Calculated properties

Experimentally, GaAl3O6 (alloy, R-3c) has a band gap of 7.88 eV (film, XPS energy-loss onset).
Task: estimate the AM05 result for GaAl3O6 [R3].
Answer: theoretical smallest direct gap 4.511 eV

Task: estimate the r²SCAN result for Cd3S2Se [P3m1].
Answer: theoretical smallest direct gap 1.115 eV

Experimentally, InP (P63mc) has a band gap of 1.42 eV (nanostructure, 300 K, photoluminescence).
Q: What does GW (G0W0@PBE) give for wurtzite InP [P63mc] (+1% biaxial strain in the (0001) plane)?
A: The theoretical smallest direct gap is 1.320 eV.

Task: estimate the HSE06@PBE result for BaZnPF [P4/nmm].
Answer: theoretical smallest direct gap 1.189 eV

Experiment gives unstrained Zn2SiO4 (willemite, R-3) a band gap of 5.4 eV.
Task: estimate the r²SCAN result for Zn2SiO4 [I-42d] (+3.6% uniaxial strain along [001]).
Answer: theoretical smallest direct gap 3.404 eV

Q: What does HSE give for tetragonal ScAgOS [#119]?
A: The theoretical smallest direct gap is 1.992 eV.

Q: What does HSE give for hexagonal YGePI₂ [#187] (external pressure of 6 GPa)?
A: The theoretical smallest direct gap is 0.779 eV.

Q: What does HSE give for rhombohedral La₂GeI₂ [#166]?
A: The theoretical smallest direct gap is 0.655 eV.

Q: What does GGA-PBEsol give for trigonal YLuAl₂O₆ [#164] ((0001) in-plane biaxial strain of -3.6%)?
A: The theoretical smallest direct gap is 4.238 eV.

Measurements on unstrained CdF2 (Fm-3m) find a smallest direct gap of 8.7 eV.
Q: What does GW (G0W0@PBE) give for cubic CdF₂ (cadmium difluoride) [#225] (lattice fixed to that of HgF₂)?
A: The theoretical smallest direct gap is 5.368 eV.

Q: What does AM05 give for rhombohedral ScIn₂GaO₆ [#146] (-3.6% biaxial strain parallel to (0001), zero out-of-plane strain)?
A: The theoretical smallest direct gap is 2.758 eV.

Q: What does LDA (VWN) give for a sheet of SrSnF2I2 (on the lattice of CaSnF2I2)?
A: The theoretical smallest direct gap is 2.494 eV.